| Formula | Symmetry | Method | Remark | Result | experiment |
|---|---|---|---|---|---|
| Ti2AlN(0001) [P63/mmc] covered by LaMg3(111) [Fm-3m] | - | r2SCAN+rVV10 | - | work of separation per unit area 2.55 J/m2; shortest interatomic distance across the interface 2.83 Å; contact potential difference Φ(LaMg3) − Φ(Ti2AlN) -1.98 eV | - |
| Ca2SnO4 | Pbam | r2SCAN | - | bulk elastic modulus 132 GPa | bulk modulus = 125 GPa (orthorhombic Pb2PtO4-type, 300 K, high-pressure synchrotron powder XRD) |
| MoS2(0001) [R3m] covered by Zr5Si3(10-10) [P63/mcm] | - | r2SCAN+rVV10 with HSE06 band edges | this method failed a lab check: a barrier's change between two metals on one substrate | E_c − E_F at the interface 0.526 eV; E_F − E_v at the interface 0.885 eV | - |
| Im-3m Na(110) on Cmcm ScSi(111) | - | r2SCAN+rVV10 | - | work of separation per unit area 0.905 J/m2; shortest interatomic distance across the interface 2.89 Å; contact potential difference Φ(Na) − Φ(ScSi) -1.23 eV | - |